Simulation summary

According to PBEsol, TiTa5Al2C4 [P3m1] (-0.8% uniaxial strain along [11-20]) has a DOS within ~0.4 eV of EF of 0.273 states/eV per atom.
At the r2SCAN+D3(BJ) level, CuBiPCl [P3m1] shows a computed minimum direct band gap of 1.205 eV.
In the lab, unstrained Te (P3121) shows a volume of 33.94 Å³/atom (diffraction). According to PET-OMat-S (machine-learned potential), tellurium-I (+1% biaxial strain in the (0001) plane) has an atomic volume of 35.5 Å^3/atom.
According to PBE, RuZr3Ni2Si3 [P3m1] has a computed E_gap of 0.00 eV.
At the r2SCAN level, ordered Hf0.25Zr0.25Ti0.5S2 [P3m1] shows a computed E_gap of 0.29 eV.
According to PBEsol, CaMgNH [I4_1md] (remark: doubtful: it includes the strain energy of another functional's geometry) has a configurational energy (I-4m2 ordering taken as zero) of -19.12 meV per atom.
According to PET-MAD-S 1.6 (machine-learned potential), Ba2SrWO6 [R-3] has an atomic volume of 15.8 Å^3/atom.
When MgF2 (P42/mnm) is measured, the optical gap is 11.8 eV (single crystal). According to GW (G0W0@PBEsol), rutile magnesium difluoride [P4_2/mnm] has a computed minimum direct band gap of 11.51 eV.
At the PBE level, ordered Mg0.25Cd0.25Zn0.5S [P3m1] shows an electron band mass of 0.18 m₀.
At the LDA (VWN) level, Sc2MgTl [Fm-3m] shows a DOS within ~0.2 eV of EF of 1.024 states/eV per atom and an avg. Fermi velocity vF of 1.908 10⁵ m/s.
In experiments on Re2O4Cl5 (P1), a = 5.78, b = 6.02 Å (crystal structure determination, on the paper's own axes). According to r2SCAN+rVV10, Re2O4Cl5 [P1] has a lattice parameter along the a axis of 5.539 angstrom, a cell length b of 5.925 angstrom, a lattice parameter c of 7.726 angstrom, a calculated density of 4.349 g/cm3 and an avg. NN distance rNN of 1.960 angstrom.
At the PBEsol level, ordered LuIn0.5Ga0.5O3 [P-6m2] shows a lowest ω_opt(Γ) (< 0 if imaginary) of -73.50 1/cm and an average electronic part of the relative permittivity of 4.247.